Computed values

r2SCAN+D4 predicts that monoclinic CuTe2Br (P21/c, no. 14) (on the lattice of CuTe2I) has an electron effective mass of 0.64 m_e.
DFT-r2SCAN gives trigonal PbAl2HfO6 (P-3m1, no. 164) a theoretical band gap of 1.52 eV.
SCAN predicts that trigonal NbWMo (P3m1, no. 156) (-2% biaxial strain in the (0001) plane) has a mean Fermi velocity of 7.766 10⁵ m/s, an energy relative to the unstrained cell of 12.00 meV/atom and a mean in-plane stress, positive in tension of -5.988 GPa.
In the lab, unstrained MgSiN2 (Pna21) shows a band gap of 5.6 eV (X-ray emission and absorption). HSE06@PBE gives chalcopyrite magnesium silicon nitride (-3.6% biaxial strain in the (001) plane) a theoretical band gap of 4.77 eV.
HSE06@PBE gives orthorhombic ordered Sn0.5Ge0.5Se0.5Te0.5 (Pmn21, no. 31) (+0.75% uniaxial strain along [100]) a theoretical smallest direct gap of 0.862 eV.
PBEsol0 predicts that hexagonal AlBNP (P-6m2, no. 187) has a theoretical band gap of 0.99 eV.
PBE+D3(BJ) predicts that TiPb2S6 (P-3m1) (+1.5% biaxial strain in the (0001) plane) has a strain normal to the (0001) plane of -1.765 %.
rigid-ion Morse (force field) gives rhombohedral ordered Mg0.5Zn0.5O (R3m, no. 160) (-0.75% biaxial strain in the (10-10) plane) an energy relative to the unstrained cell of 0.672 meV/atom and a mean in-plane stress, positive in tension of -1.198 GPa.
DFT-PBEsol gives B6N5As (Cm) a theoretical smallest direct gap of 1.067 eV.
As measured, SiO2 (amorphous) has an electron mass of 0.5 m_e (film, tunnelling effective mass, thermally grown thin oxide, Fowler-Nordheim tunnelling). DFT-PBEsol gives triclinic silicon dioxide (SiO2) (P1, no. 1) (-1% biaxial strain in the (001) plane) an electron effective mass of 0.58 m_e.
DFT-r2SCAN gives rhombohedral SnPbSSe (R3m, no. 160) a lowest optical phonon at the zone centre (negative if imaginary) of 28.04 cm⁻¹.
DFT-PBEsol gives orthorhombic Cd3SnS4 (Cmmm, no. 65) a volume of 20.6 Å³/atom.
In experiments on Ga0.5In0.5P (alloy, F-43m), the band gap is 1.98 eV. HSE06@PBE predicts that InGaP2 (P3m1) has a theoretical smallest direct gap of 1.429 eV.
DFT-PBEsol gives tetragonal Sr2HfRuO6 (I4/m, no. 87) a lattice constant a of 5.615 Å, a lattice constant c of 8.040 Å, a density of 7.216 g/cm³, a mean distance to the nearest neighbour of 2.110 Å, a shortest distance from Hf to its first shell of neighbours of 2.044 Å and a longest distance from Hf to its first shell of neighbours of 2.045 Å.
Experimentally, YBa2Cu3O7 (Pmmm) has a volume of 13.24 Å³/atom (diffraction). DFT-PBEsol predicts that YBa2Cu3O7 (Pmmm) has a volume of 13.0 Å³/atom.
WC predicts that tetragonal Y2GaN3 (I4/mmm, no. 139) has a bulk modulus of 161 GPa.
In the lab, unstrained Li2O (Fm-3m) shows a volume of 8.23 Å³/atom (diffraction). DFT-PBE gives Li2O (Fm-3m) (+1% biaxial strain in the (111) plane) a volume of 8.7 Å³/atom.
PBE+D3(BJ) gives trigonal zirconium(IV) selenide (ZrSe2) (P-3m1, no. 164) (-1% uniaxial strain along [1-100]) a mean transverse strain of 0.158 %.
PET-OMAD-S (machine-learned potential) predicts that rhombohedral Zr2Rh4AlBi (R-3m, no. 166) has a bulk modulus of 148 GPa.
SevenNet-l3i5 (machine-learned potential) gives In4PSb3 (P-4m2) (remark: without LO-TO splitting) a highest zone-center phonon of 295 cm-1.
PET-OMat-S (machine-learned potential) gives monoclinic BiFeTa2O8 (Cm, no. 8) (remark: without LO-TO splitting) a highest zone-center phonon of 811 cm-1.
SCAN predicts that monoclinic FeAlN2O8 (C2, no. 5) (remark: doubtful) has an electron effective mass of 5.09 m_e.
In experiments on Li2Pt (P6/mmm), the volume is 13.46 Å³/atom (diffraction). DFT-PBEsol gives hexagonal Li2Pt (P6/mmm, no. 191) a volume of 13.1 Å³/atom.
Measurements on unstrained KZnF3 (Pm-3m) find a refractive index of 1.53 (at 589 nm). Measurements on unstrained KZnF3 (cubic perovskite, Pm-3m) find an electronic permittivity of 2.34. AM05 predicts that cubic perovskite potassium trifluorozincate (-2.4% uniaxial strain along [001]) has a mean electronic relative permittivity of 2.365, a long-wavelength refractive index (mean over directions) of 1.538 and a birefringence (extraordinary less ordinary index) of -0.002.
HSE06@PBE gives SnSiO4 (C2) (+2.4% biaxial strain in the (010) plane) a theoretical smallest direct gap of 4.032 eV.
MEAM (force field) gives Fe4Ni (R-3m) a lowest optical phonon at the zone centre (negative if imaginary) of 65.66 cm⁻¹.
PBE0@PBE predicts that MgCdGeSiO6 (R3) (-1.5% biaxial strain in the (0001) plane) has a theoretical smallest direct gap of 6.016 eV.
DFT-PBE gives monoclinic ScInGa2O6 (Cm, no. 8) a shortest distance from O to its first shell of neighbours of 1.904 Å and a longest distance from O to its first shell of neighbours of 2.231 Å.
rigid-ion Morse (force field) predicts that TiSi2O6 (C2) (+0.8% biaxial strain in the (001) plane) has a volume of 14.6 Å³/atom.
vdW-DF2 gives Zn3S2Se (Cm) a formation energy of -0.96 eV/atom.
SevenNet-l3i5 (machine-learned potential) gives cubic CuAgNiGa (F-43m, no. 216) a formation energy of -0.05 eV/atom.
LAK gives a two-dimensional (2D) nanosheet of ordered InSe0.5S0.5 (+2% biaxial strain in its plane) (remark: doubtful) an electron affinity of 4.59 eV.